Crystal  Symmetry  Case  experiment  Theory  Result
monoclinic Cs$_{2}$SrMgBi$_{2}$  P2$_{1}$/m, No. 11  -  -  r2SCAN+rVV10  compression modulus 21 GPa
rhombohedral Ti$_{2}$V$_{3}$Cu  R$\bar{3}$m, No. 166  -  -  DFT-PBEsol  net magnetic moment μ 0.00 μB/atom
BaIBr  Pnma  start: r²SCAN  optical gap = 5.35 eV (exciton peak in VUV luminescence excitation spectrum)  GW (G0W0@r2SCAN)  calculated bandgap 5.65 eV
trigonal LiLuTeSe  P$\bar{3}$m1, No. 164  -  -  r2SCAN+rVV10  density ρ 6.58 g/cm^3; E$_{compound}$ − E$_{competing}$ phases 39 meV atom⁻¹; cohesion energy 4.50 eV per atom
rhombohedral Sc$_{4}$Hf$_{3}$O$_{12}$  R3, No. 146  -  -  DFT-r2SCAN  formation energy from the elements -3.82 eV per atom
CaGd2N2  P4/nmm  -  -  DFT-r2SCAN  formation energy from the elements -1.36 eV per atom
monoclinic Cs$_{4}$EuSi$_{2}$Se$_{6}$  C2, No. 5  -  -  DFT-PBE  average volume per atom 36.4 A^3/atom
rhombohedral Ca$_{5}$B$_{2}$N$_{4}$(N$_{3}$)$_{3}$  R$\bar{3}$m, No. 166  -  -  DFT-PBE  density ρ 2.14 g/cm^3; E$_{compound}$ − E$_{competing}$ phases 91 meV atom⁻¹; cohesion energy 5.12 eV per atom; DOS at the Fermi level 0.17 per eV per atom
triclinic MgAu$_{2}$F$_{8}$  P$\bar{1}$, No. 2  -  -  DFT-r2SCAN  formation energy from the elements -1.90 eV per atom
orthorhombic Mo$_{2}$MnB$_{3}$  Cmcm, No. 63  -  -  DFT-r2SCAN  density ρ 7.86 g/cm^3; E$_{compound}$ − E$_{competing}$ phases 25 meV atom⁻¹; cohesion energy 5.99 eV per atom; DOS at the Fermi level 0.37 per eV per atom
rhombohedral Ra$_{2}$BiO$_{3}$I  R$\bar{3}$, No. 148  -  -  r2SCAN+rVV10  formation energy from the elements -2.16 eV per atom
cubic Gd$_{3}$SnB  Pm$\bar{3}$m, No. 221  -  -  DFT-r2SCAN  density ρ 7.71 g/cm^3; cohesion energy 4.79 eV per atom; DOS at the Fermi level 0.23 per eV per atom
hexagonal cesium magnesium bromide  P6$_{3}$/mmc, No. 194  -  -  r2SCAN+rVV10  formation energy from the elements -1.91 eV per atom
RbCo2GeO6  P312  -  -  DFT-HSE06  calculated bandgap 2.92 eV
Ag3F8  P-1  -  Ag3F8 (P21/c): volume = 13.71 Å³/atom (diffraction)  DFT-r2SCAN  average volume per atom 15.3 A^3/atom
monoclinic CsBiS$_{2}$  P2$_{1}$/c, No. 14  -  -  DFT-r2SCAN  density ρ 4.46 g/cm^3; E$_{compound}$ − E$_{competing}$ phases 25 meV atom⁻¹; cohesion energy 3.09 eV per atom
rhombohedral PdSnF$_{6}$  R$\bar{3}$, No. 148  -  -  DFT-HSE06  maximum local moment m$_{max}$ 1.51 Bohr magnetons; volume magnetization μ$_{0M}$ 0.00 T; E(lowest non-FM order) − E(FM) -5 meV per magnetic atom
Co9In2Ga8  P4/mmm  -  -  DFT-r2SCAN  net magnetic moment μ 0.02 μB/atom
monoclinic Li$_{2}$Ga$_{2}$O(BO$_{3}$)$_{2}$  P2$_{1}$/m, No. 11  -  -  DFT-HSE06  formation energy from the elements -2.28 eV per atom
tetragonal Rb$_{2}$FeBr$_{5}$  P4/mmm, No. 123  -  -  r2SCAN+rVV10  density ρ 3.79 g/cm^3; E$_{compound}$ − E$_{competing}$ phases 37 meV atom⁻¹; cohesion energy 3.10 eV per atom
KHSO4  P21/c  -  -  r2SCAN+rVV10  net magnetic moment μ 0.00 μB/atom
RbLaF4  I41/amd  -  RbLaF4 (Pnma): volume = 16.84 Å³/atom (295 K, diffraction)  DFT-PBEsol  average volume per atom 17.8 A^3/atom
orthorhombic Bi$_{2}$CuO$_{2}$Br$_{3}$  Cmcm, No. 63  gap: HSE06, wavelength: 589, thickness: 500  -  an independent-particle absorption spectrum with spin-orbit coupling (r2SCAN, with HSE06's shift)  calculated optical absorption edge minus bandgap (with SOC) 1.27 eV; refractive index at 589 nm including spin-orbit coupling 2.58; birefringence Δn at 589 nm including spin-orbit coupling 0.154
LuRu2Si2  I4/mmm  -  volume = 16.11 Å³/atom (diffraction)  DFT-r2SCAN  average volume per atom 16.1 A^3/atom
orthorhombic Na$_{2}$CdS$_{2}$  Ibam, No. 72  -  -  DFT-r2SCAN  net magnetic moment μ 0.00 μB/atom
Rh6Sn5B2  P-62m  -  -  DFT-PBE  net magnetic moment μ 0.00 μB/atom
orthorhombic Hf$_{2}$VN$_{3}$  Immm, No. 71  -  -  DFT-r2SCAN  maximum local moment m$_{max}$ 1.86 Bohr magnetons; volume magnetization μ$_{0M}$ 0.38 T; modulus of the electron spin polarization P(E$_{F}$) 38 %; E(lowest non-FM order) − E(FM) 6 meV per magnetic atom
triclinic NaNO  P$\bar{1}$, No. 2  -  -  r2SCANh  net magnetic moment μ 0.00 μB/atom
cubic LiBeSb  F$\bar{4}$3m, No. 216  -  -  DFT-HSE06  calculated smallest direct band-gap energy E$_{g}$,dir 2.61 eV; density ρ 4.56 g/cm^3; E$_{compound}$ − E$_{competing}$ phases -32 meV atom⁻¹
cubic cadmium fluoride  -  -  band gap = 8.0 eV (cubic fluorite)  DFT-HSE06  calculated bandgap 5.14 eV
tetragonal Cs$_{2}$AuSn  P$\bar{4}$2m, No. 111  -  -  DFT-HSE06  calculated bandgap 1.01 eV
KVO2  R-3m  -  -  DFT-r2SCAN  formation energy from the elements -2.27 eV per atom